According to r2SCAN+D3(BJ), HfS2 (space group C2/m, #12) has a cell length a of 6.287 Å, a b-axis length of 3.634 Å, a unit-cell parameter c of 12.06 Å, a density of 5.940 g/cc, a ⟨dNN⟩ of 2.540 Å and a mean bond length at the S site for 3-fold coordination of 2.541 Å. Experimentally, HfS2 (P-3m1) has a density of 6.03 g/cm³.
According to r2SCAN+rVV10, Ru5Ir6Co (space group Immm) (remark: doubtful: it includes the strain energy of another functional's geometry) has a formation energy from the elements of 0.00 eV/atom.
According to DFT-PBEsol, AgIn2PSe2 (space group I-4m2) (remark: without LO-TO splitting) has a highest Γ-point phonon frequency of 306 cm⁻¹.
According to PBEsol+D3(BJ), InGa3P3As (space group Pm, #6) has an effective mass of electrons of 0.09 mₑ.
At the hybrid DFT (HSE06) level, a (110)-oriented surface of chalcopyrite ZnGeN2 (t_film = 8.0 Å) shows a theoretical min. direct gap of 2.699 eV. In the lab, bulk ZnGeN2 (Pna21) shows a band gap of 3.2 eV.
At the DFT (LDA) level, a (110)-oriented surface of cubic CsK2Sb (t_film = 12.1 Å) shows an ionisation energy of 2.78 eV. In the lab, CsK2Sb (Fm-3m) shows an ionisation energy of 2.1 eV (film).
At the PBEsol+DMFT level, Zr2Rh2In (space group P4/mbm, #127) shows a largest persistent d-electron local moment in the paramagnet of 0.030 Bohr magnetons and a maximum short-time (τ = 0) d-shell moment of 1.209 Bohr magnetons.
According to MACE-MPA-0 (machine-learned potential), Cr substituting for V in V2CS (space group P63/mmc) (1 in 16) has a ΔE_sub of 0.95 eV.
According to DFT (LDA), a (0001)-oriented surface of ilmenite-type ZnSnO3 (t_film = 4.7 Å) has an electron affinity χ of 4.70 eV.
According to SOGGA, a germanium substitutional on arsenic (site 1 of 2) in In4NAs3 (space group Amm2, #38) (substitution level 1/12) (remark: doubtful: it includes the strain energy of another functional's geometry) has a ΔE_sub of 1.01 eV.
At the DFT-PBEsol level, Sr4NiPd3Se8 (space group C2/m, #12) shows a formation energy from the elements of -1.09 eV/atom.
At the TM level, a neutral La vacancy in LaZrTaN3 (space group P21/m) (24-atom cell, from the pure elements) (remark: doubtful: it includes the strain energy of another functional's geometry) shows a defect formation enthalpy ΔHf of 4.31 eV.
At the N12 level, a (100)-oriented slab of RuAl8 (approx. thickness: 13 Å, orientation: {110} (parent cubic basis)) shows a work function Φ of 3.68 eV.
At the DFT (r2SCAN) level, Ge substituting for Mg in MgCN2 (space group R-3m) (1 in 13) shows a cell length a of 3.285 Å, a unit-cell parameter c of 14.17 Å, an average nearest-neighbor distance at the 6-coordinate dopant site of 2.346 Å and a lattice volume change on a per-atom basis of 1.610 %.
According to MS0, a (110)-oriented surface of Rb3RhH6 (space group Fm-3m, #225) (t_film = 6.1 Å) has an electron affinity χ of 1.00 eV.
At the DFT-PBEsol level, a lead substitutional on copper in BaCu2GeSe4 (space group P3_121, #152) (substitution level 1/6) shows a theoretical largest gap near EF of 0.323 eV and a theoretical HOMO-LUMO energy gap ΔEHL of 0.000 eV. Measurements on undoped BaCu2GeSe4 (P3121) find an optical gap of 1.91 eV (at an unstated temperature).